First-principles data

Compound	Symmetry	Case	expt.	Method	Remark	Result
NiTi2W	#225	+1% uniaxial strain along [001]	-	EAM (force field)	without LO-TO splitting	highest-frequency Γ mode without LO–TO splitting 249 cm⁻¹
K2HgSiS2Se2	C2	-	-	PBEsol	-	E_f -0.81 eV atom⁻¹
MgO8P2Si	#12	-	-	PET-OMAD-S (machine-learned potential)	-	lowest optical phonon frequency at Γ (imaginary shown as negative) 144.2 cm⁻¹; lattice thermal conductivity at room temperature, averaged over x, y and z 8.959 W m⁻¹ K⁻¹; isotropic average of the lattice thermal conductivity tensor at room temperature in the absence of isotopic disorder 9.010 W m⁻¹ K⁻¹
HfNbSe2Te2	#164	on the lattice of HfTiSe2Te2	-	r2SCAN+rVV10	-	electronic density of states near the Fermi level (within about 0.2 eV) 0.537 states/eV per atom
C2GaGeZr4	#187	on the lattice of Zr4GaSnC2	-	PBEsol	-	phonon-limited basal-plane resistivity at room temperature 33.15 uOhm cm; ρph(300 K) along c 72.66 uOhm cm; electron-phonon coupling strength λ 0.584; electron MFP at room temperature 6.877 nm
CaGa2PdSn	#42	-	-	PBEsol	-	calculated VBM–CBM gap 0.00 eV
YNi4Sn	Cmmm	-	-	PET-OMat-S (machine-learned potential)	-	volume per atom 15.2 A^3/atom
CsRb3TeHI	Imm2	+4.5% shear strain between [100] and [010]	-	DD-PBE0	-	calculated VBM–CBM gap 3.90 eV
Ag5Sr	#191	on the lattice of SrMg5	-	r2SCAN+SOC	-	electronic density of states near the Fermi level (within about 0.2 eV) 0.392 states/eV per atom
CGe2Si5	#156	-	-	PBEsol	-	lowest optical phonon frequency at Γ (imaginary shown as negative) 69.17 cm⁻¹
CaO4Ra3	#65	-	-	optPBE-vdW	-	E_f -2.62 eV atom⁻¹
1T-hafnium(IV) sulfide	#164	at 1 GPa	HfS2 (P-3m1) at ambient pressure: highest zone-centre phonon = 336 cm⁻¹ (single crystal, Raman scattering)	r2SCAN+D3(BJ)	without LO-TO splitting	highest-frequency Γ mode without LO–TO splitting 342 cm⁻¹
Ag3Ni	#139	-	-	r2SCAN+rVV10	-	volume per atom 15.2 A^3/atom
CaIr2Ti2	#139	-	-	rMS-RPBEl	-	electronic density of states near the Fermi level (within about 0.2 eV) 0.798 states/eV per atom
Al2At2SeTe	#2	-	-	optB86b-vdW	doubtful: it includes the strain energy of another functional's geometry	E_f -0.64 eV atom⁻¹
Mo3Ta	#71	-	-	EAM (force field)	-	volume per atom 16.1 A^3/atom
InMgSrZn	#160	-	-	BEEF-vdW	-	electronic density of states near the Fermi level (within about 0.2 eV) 0.601 states/eV per atom; mean Fermi velocity ⟨vF⟩ 5.199 10⁵ m/s
AgCaGaLa	#216	-	-	LDA	-	electronic density of states near the Fermi level (within about 0.2 eV) 0.666 states/eV per atom; mean Fermi velocity ⟨vF⟩ 4.474 10⁵ m/s
Al4Cu4Mo3V	#107	at 16 GPa	-	r2SCAN	-	a-axis length 4.309 Å; lattice constant c 16.51 Å; volumetric mass density 7.592 g cm⁻³; mean nearest-neighbour (NN) spacing 2.486 Å; shortest bond length from V to its first coordination sphere 2.488 Å; maximum distance from V to its first-shell neighbors 3.047 Å
high-temperature hexagonal barium aluminum oxide	-	-0.75% uniaxial strain along [1-100]	unstrained BaAl2O4 (P6322): volume = 14.82 Å³/atom (diffraction)	r2SCAN+rVV10	-	volume per atom 14.7 A^3/atom
BaPdTe	#63	-	-	HSE06	-	calculated VBM–CBM gap 0.65 eV
CdPb3S6Sn2	#12	-	-	SevenNet-l3i5 (machine-learned potential)	-	E_f -0.49 eV atom⁻¹
Nb5Ti	#65	at 10 GPa	-	PBEsol	-	lowest optical phonon frequency at Γ (imaginary shown as negative) 115.0 cm⁻¹
BaIr3B2	P6/mmm	-	-	PET-OMat-S (machine-learned potential)	-	lowest optical phonon frequency at Γ (imaginary shown as negative) 77.96 cm⁻¹